Calculations on Cs2AgRhCl6 (cesium silver rhodium chloride) (space group P-3m1) (+1% equibiaxial strain in (10-10)) with DFT (r2SCAN) yield a lattice constant c of 6.613 Å, a density of 3.814 g/cm³, a mean distance to the nearest neighbour of 2.657 Å, a shortest distance from Cs to its first shell of neighbours of 3.607 Å, a longest distance from Cs to its first shell of neighbours of 3.647 Å and a strain normal to the (10-10) plane of -0.350 %.
With DFT (r2SCAN), we obtain for CuAu-ordered GaAlAs2 (space group P-4m2) (-2.25% equibiaxial strain in (100)) a lattice constant c of 5.537 Å, a density of 4.632 g/cm³, a mean distance to the nearest neighbour of 2.419 Å, a shortest distance from As to its first shell of neighbours of 2.416 Å, a longest distance from As to its first shell of neighbours of 2.447 Å and a strain normal to the (100) plane of 1.389 %.
With DFT (r2SCAN), we obtain for SrMgAl4 intermetallic (space group P6/mmm) (-2% strain applied along the [11-20] axis) a lattice constant c of 7.312 Å and a longest distance from Sr to its first shell of neighbours of 3.656 Å.
Calculations on BaAgInGa2 intermetallic (space group Imm2) with DFT (r2SCAN) (remark: doubtful: two programs disagree under PBEsol) yield a lattice constant c of 11.71 Å.
In experiments on unstrained SrWO4 (scheelite type, I41/a), a = 5.4, c = 11.91 Å. In experiments on unstrained SrWO4 (scheelite, I41/a), the density is 6.35 g/cm³ (calculated from X-ray cell). With DFT (r2SCAN), we obtain for scheelite strontium tungstate (space group I41/a) (+1.5% strain applied along the [110] axis) a lattice constant c of 11.88 Å, a density of 6.291 g/cm³, a mean distance to the nearest neighbour of 1.917 Å, a shortest distance from W to its first shell of neighbours of 1.785 Å, a longest distance from W to its first shell of neighbours of 1.788 Å and a mean transverse strain of -0.438 %.
In experiments on unstrained WNi4 (tetragonal b.c., ordered, I4/m), a = 5.73, c = 3.553 Å (X-ray diffraction). Calculations on WNi4 intermetallic (space group I4/m) (-1% strain applied along the [100] axis) with DFT (r2SCAN) yield a lattice constant c of 3.531 Å, a density of 12.27 g/cm³, a mean distance to the nearest neighbour of 2.500 Å, a shortest distance from Ni to its first shell of neighbours of 2.497 Å, a longest distance from Ni to its first shell of neighbours of 2.544 Å and a mean transverse strain of 0.384 %.
Calculations on GaAlN2 (gallium aluminum nitride) (space group R-3m) (+0.8% strain applied along the [11-20] axis) with DFT (r2SCAN) yield a lattice constant c of 14.31 Å, a density of 5.839 g/cm³, a mean distance to the nearest neighbour of 2.044 Å, a shortest distance from N to its first shell of neighbours of 2.029 Å, a longest distance from N to its first shell of neighbours of 2.106 Å and a mean transverse strain of -0.147 %.
With DFT (r2SCAN), we obtain for LaCoNiP2 (space group I-4m2) (+2% biaxial strain in the (001) plane) (remark: doubtful: two programs disagree under PBEsol) a lattice constant c of 10.83 Å and a strain normal to the (001) plane of -2.719 %.
With DFT (r2SCAN), we obtain for ZnAlPS (space group R3m) (+1% biaxial strain in the (10-10) plane) a lattice constant c of 18.94 Å, a density of 3.187 g/cm³, a mean distance to the nearest neighbour of 2.331 Å, a shortest distance from S to its first shell of neighbours of 2.317 Å, a longest distance from S to its first shell of neighbours of 2.394 Å and a strain normal to the (10-10) plane of -0.719 %.
Experimentally, unstrained BaBiO3 (R-3) has a = 6.179, c = 15.039 Å (diffraction). Experimentally, unstrained BaBiO3 (orthorhombic) has a density of 7.88 g/cm³. With DFT (r2SCAN), we obtain for rhombohedral barium bismuthate (+0.75% equibiaxial strain in (11-20)) a lattice constant c of 15.08 Å, a density of 7.875 g/cm³ and a mean distance to the nearest neighbour of 2.262 Å.
Calculations on Cs2KRbCa4Sb4 (space group I4mm) (-0.5% strain applied along the [100] axis) with DFT (r2SCAN) yield a lattice constant c of 17.27 Å, a density of 3.423 g/cm³, a mean distance to the nearest neighbour of 3.386 Å, a shortest distance from Ca to its first shell of neighbours of 3.161 Å, a longest distance from Ca to its first shell of neighbours of 3.179 Å and a mean transverse strain of 0.119 %.
With DFT (r2SCAN), we obtain for NaLiTlSb (sodium lithium thallium antimonide) (space group R3m) (remark: doubtful: two programs disagree under PBEsol) a lattice constant c of 18.38 Å.
When V2MoO8 (Cmm2) is measured, a = 3.62, b = 19.4, c = 4.13 Å (diffraction, on the paper's own axes). With DFT (r2SCAN), we obtain for V2MoO8 (vanadium molybdenum oxide) (space group Cmm2) (+1% equibiaxial strain in (001)) (remark: doubtful: two programs disagree under PBEsol) a lattice constant c of 4.075 Å, a shortest distance from V to its first shell of neighbours of 1.582 Å and a strain normal to the (001) plane of -1.689 %.
Calculations on InAl4P5 (indium aluminum phosphide) (space group R3m) with DFT (r2SCAN) (remark: doubtful) yield a lattice constant c of 48.25 Å.
In experiments on PbBi2Te4 (R-3m), c = 41.77 Å (trigonal). Calculations on rucklidgeite (PbBi2Te4) with r2SCAN+rVV10 (remark: doubtful) yield a lattice constant c of 42.70 Å.
With DFT (r2SCAN), we obtain for CaMgIn4O8 (calcium magnesium indium oxide) (space group Pm) (remark: doubtful: two programs disagree under PBEsol) a lattice constant c of 7.132 Å and a mean distance from Ca to its 5 nearest neighbours of 2.350 Å.
With hybrid DFT (HSE06), we obtain for Li2GeSSe2 (space group Imm2) (remark: doubtful: two programs disagree under PBEsol) a lattice constant c of 5.868 Å.
With DFT (r2SCAN), we obtain for Ti2NiAu intermetallic (space group P4mm) (-2.4% equibiaxial strain in (100)) a lattice constant c of 5.880 Å, a density of 9.834 g/cm³, a mean distance to the nearest neighbour of 2.610 Å, a shortest distance from Ti to its first shell of neighbours of 2.528 Å, a longest distance from Ti to its first shell of neighbours of 3.266 Å and a strain normal to the (100) plane of 3.174 %.
Calculations on MgFeF6 (magnesium iron fluoride) (space group R-3) with DFT (r2SCAN) yield a lattice constant c of 13.21 Å, a density of 3.340 g/cm³ and a mean distance to the nearest neighbour of 1.852 Å.
Measurements on Ca2SiO4 (K2NiF4 type, I4/mmm) find a = 3.564, c = 11.66 Å (synthesized at 22-26 GPa, powder X-ray diffraction). Measurements on unstrained Ca2SiO4 (form I, monoclinic, P21/c) find a density of 3.27 g/cm³. With hybrid DFT (HSE06), we obtain for K2NiF4-type dicalcium silicate (+2% equibiaxial strain in (100)) a lattice constant c of 11.88 Å, a density of 3.755 g/cm³, a mean distance to the nearest neighbour of 1.967 Å, a shortest distance from O to its first shell of neighbours of 1.761 Å, a longest distance from O to its first shell of neighbours of 1.822 Å and a strain normal to the (100) plane of -1.324 %.
With hybrid DFT (HSE06), we obtain for NaLiTeO4 (space group I-4) (+2.4% uniaxial strain along [110]) (remark: doubtful: two programs disagree under PBEsol) a lattice constant c of 7.938 Å.
Calculations on LiIrSe2 (lithium iridium selenide) (space group R-3m) (-1.5% equibiaxial strain in (11-20)) with DFT (r2SCAN) yield a lattice constant c of 17.93 Å, a density of 8.125 g/cm³, a mean distance to the nearest neighbour of 2.561 Å, a shortest distance from Li to its first shell of neighbours of 2.735 Å, a longest distance from Li to its first shell of neighbours of 2.783 Å and a strain normal to the (11-20) plane of 0.899 %.
Calculations on K2ZnGeCl6 (space group R3) with hybrid DFT (HSE06) (remark: doubtful: two programs disagree under PBEsol) yield a lattice constant c of 22.33 Å.
With r2SCAN+D3(BJ), we obtain for Na2PtI6 (sodium platinum iodide) (space group R-3) (-1.5% strain applied along the [11-20] axis) a lattice constant c of 19.11 Å, a density of 5.328 g/cm³, a mean distance to the nearest neighbour of 2.797 Å, a shortest distance from Na to its first shell of neighbours of 3.134 Å, a longest distance from Na to its first shell of neighbours of 3.193 Å and a mean transverse strain of 0.484 %.
Experimentally, unstrained TiS (P63/mmc) has a = 3.3, c = 6.44 Å (diffraction) and a density of 4.46 g/cm³. With DFT (r2SCAN), we obtain for TiS (space group P63/mmc) (-2.4% biaxial strain in the (10-10) plane) a lattice constant c of 6.262 Å, a density of 4.584 g/cm³, a mean distance to the nearest neighbour of 2.445 Å, a shortest distance from S to its first shell of neighbours of 2.445 Å, a longest distance from S to its first shell of neighbours of 2.467 Å and a strain normal to the (10-10) plane of 2.494 %.
In the lab, unstrained TiO2 (anatase, I41/amd) shows a = 3.776, c = 9.486 Å and a density of 3.89 g/cm³. With DFT (r2SCAN), we obtain for anatase titanium dioxide (+0.75% strain applied along the [100] axis) a lattice constant c of 9.543 Å, a density of 3.871 g/cm³, a mean distance to the nearest neighbour of 1.935 Å, a shortest distance from Ti to its first shell of neighbours of 1.930 Å, a longest distance from Ti to its first shell of neighbours of 1.992 Å and a mean transverse strain of -0.284 %.
With DFT (r2SCAN), we obtain for CaAu2GaAl (space group I-4m2) (remark: doubtful: two programs disagree under PBEsol) a lattice constant c of 11.64 Å.
Calculations on Rb2ZnGeSe4 (space group I-42m) (-3% equibiaxial strain in (100)) with DFT (r2SCAN) yield a lattice constant c of 6.424 Å, a density of 4.755 g/cm³, a mean distance to the nearest neighbour of 2.598 Å, a shortest distance from Zn to its first shell of neighbours of 2.487 Å, a longest distance from Zn to its first shell of neighbours of 2.487 Å and a strain normal to the (100) plane of 1.797 %.
Calculations on CdZn3Te4 (cadmium zinc telluride) (space group R3m) (+4.5% strain applied along the [11-20] axis) with DFT (PBEsol) yield a lattice constant c of 42.54 Å, a density of 5.686 g/cm³, a mean distance to the nearest neighbour of 2.648 Å, a shortest distance from Zn to its first shell of neighbours of 2.623 Å, a longest distance from Zn to its first shell of neighbours of 2.690 Å and a mean transverse strain of -1.351 %.
Calculations on GaBNAs (space group P-6m2) (at 1 gigapascals) with HSE06+D3 (remark: doubtful: two programs disagree under rev-vdW-DF2) yield a lattice constant c of 6.921 Å.
In experiments on AgGaS2 (I-42d), a = 5.755, c = 10.28 Å (chalcopyrite, 298 K). Calculations on chalcopyrite AgGaS2 (space group I-42d) with DFT (r2SCAN) (remark: doubtful: two programs disagree under PBEsol) yield a lattice constant c of 10.40 Å.
With DFT (r2SCAN), we obtain for MgCdPbZnSe4 (space group I-4) (+2% strain applied along the [110] axis) a lattice constant c of 11.63 Å, a density of 5.237 g/cm³, a mean distance to the nearest neighbour of 2.560 Å, a shortest distance from Se to its first shell of neighbours of 2.457 Å, a longest distance from Se to its first shell of neighbours of 2.957 Å and a mean transverse strain of -1.009 %.